formula, space group, system, theory, computed band gap [eV], expt.
TaNbCrFe, "P4mm, No. 99", "(110) surface plane, 4.3 Å thick", hybrid DFT (HSE06), 0.00, -
Cs2CuAuCl6, "I4/mmm, No. 139", -, LC-ωPBE, 6.09, -
EuFCl, "P4/nmm, No. 129", "(100) surface plane, 4.0 Å thick", hybrid DFT (HSE06), 2.78, -
calcium hexafluorotitanate (CaTiF6), -, "(001) thin film, thickness t ≈ 8 Å", rev-vdW-DF2, 4.80, -
ruthenium(IV) oxide (RuO2), "C2/m, No. 12", "(100) surface plane, 20.7 Å thick", hybrid DFT (HSE06), 0.00, "bulk RuO2 (P42/mnm): band gap = 0 eV (a metal, no gap)"
HfRh6Al5, Cmmm, "(010) surface, 12.6 Å film", hybrid DFT (HSE06), 0.00, -
Mn4VPtC2, "Immm, No. 71", -, AM05, 0.00, -
Y2NO, "R-3m, No. 166", "(11-20) surface plane, 10.2 Å thick", r²SCAN+D3(BJ), 0.00, -
TaSe4, "P4/mcc, No. 124", "(110) surface plane, 12.5 Å thick", hybrid DFT (HSE06), 0.00, -
Pt8Ni, "I4/mmm, No. 139", "(100) surface plane, 16.5 Å thick", GAM, 0.00, -
RbGeF2Cl, "P2_1/m, No. 11", -, HISS, 5.23, -
Ca2MnBr6, "C2/m, No. 12", "2D slab, number of layers: 1", optPBE-vdW, 1.89, -
VMo, "Fd-3m, No. 227", -, DFT-LDA, 0.00, -
In2Al2GaAs4Sb, "Imm2, No. 44", -, hybrid DFT (HSE06), 1.28, -
NbCoTe2, "Cmce, No. 64", "2D slab, number of layers: 1", HSE06+D3(BJ), 0.00, -
Hf5In, "P-62m, No. 189", "(10-10) surface plane, 18.8 Å thick", DFT (r2SCAN), 0.00, -
CaScTaIr2, "I-4m2, No. 119", "(100) surface plane, 6.5 Å thick", MS-B86bl, 0.00, -
TaW4Mo4, "I4/mmm, No. 139", "(100) surface plane, 9.5 Å thick", hybrid DFT (HSE06), 0.00, -
Co2PtNiCu4, "P3m1, No. 156", "(11-20) surface plane, 6.4 Å thick", HISS, 0.00, -
tantalum digermanide (TaGe2), "P6_222, No. 180", "(0001) surface plane, 6.7 Å thick", DFT (PBEsol), 0.00, "bulk TaGe2 (C40, P6222): band gap = 0 eV (a metal, no gap)"
KNaCdSnS4, "I-4, No. 82", -, hybrid DFT (HSE06), 3.07, -
BaPd4B, "Pnma, No. 62", "(001) surface plane, 6.0 Å thick", DFT (PBEsol), 0.00, -
Sc2PtPd, -, "(110) thin film, ~9 Å thick, outermost Pd replaced by Ni", HISS+SOC, 0.00, -
IrPtSn4, "P4/mmm, No. 123", "(101) surface plane, 11.1 Å thick", r²SCAN+rVV10, 0.00, -